{"formula": "Pb3SnSeTe3", "sg": "P4/mmm", "xc": "GAM", "remark": "doubtful: the gap is so narrow that the bands may be inverted", "electron band mass [m_0]": 0.16}
{"formula": "CaZn2WO6", "sg": "R3", "xc": "PBEsol", "Debye temperature from elastic constants [K]": 447.5}
{"formula": "CdTa2O6", "sg": "#12", "xc": "r2SCAN", "reciprocal of the direction-averaged inverse hole effective mass [m_0]": 1.187}
{"formula": "zinc-blende ZnSe", "case": "+2.25% uniaxial strain along [110]", "expt.": "unstrained ZnSe (F-43m): volume 22.55 Å³/atom (diffraction)", "xc": "Stillinger-Weber (force field)", "volume [Å³/atom]": 23}
{"formula": "WCrSi2C4", "sg": "#156", "case": "on the lattice of WMoSi2C4", "xc": "vdW-DF-cx", "magnetic moment [μB/atom]": 0.2}
{"formula": "La2Al2SeS3", "sg": "Pm", "xc": "PBEsol", "volume [Å³/atom]": 21}
{"formula": "BaSrSb", "sg": "P4/nmm", "xc": "PET-OMat-S (machine-learned potential)", "Voigt–Reuss–Hill shear modulus [GPa]": 13.84, "isotropic Young's modulus in the Voigt–Reuss–Hill (VRH) scheme [GPa]": 35.15, "single-crystal elastic constant C11 [GPa]": 41.40, "single-crystal elastic constant C12 [GPa]": 15.08, "single-crystal elastic constant C13 [GPa]": 16.10, "single-crystal elastic constant C33 [GPa]": 53.46}
{"formula": "K2MgZnAs2", "sg": "#115", "xc": "HSE06", "theoretical smallest direct gap [eV]": 1.393}
{"formula": "KSi", "sg": "P3m1", "xc": "LDA", "electronic DOS in a window of about ±0.2 eV centered on the Fermi energy [states/eV per atom]": 0.374, "⟨vF⟩ [10⁵ m/s]": 3.720}
{"formula": "Ga4AlNSb4", "sg": "#160", "xc": "PBEsol", "softest optical mode frequency at q = 0 (negative if unstable) [cm⁻¹]": -75.77}
{"formula": "AuAg2Zn", "sg": "I-4m2", "case": "on the lattice of AuCu2Zn", "xc": "r2SCAN", "(ρλ)_ab [10⁻¹⁶ Ω m²]": 8.225, "ρλ along the c-axis [10⁻¹⁶ Ω m²]": 7.044}
{"formula": "CsRb2I3", "sg": "#164", "xc": "TM", "volume [Å³/atom]": 51}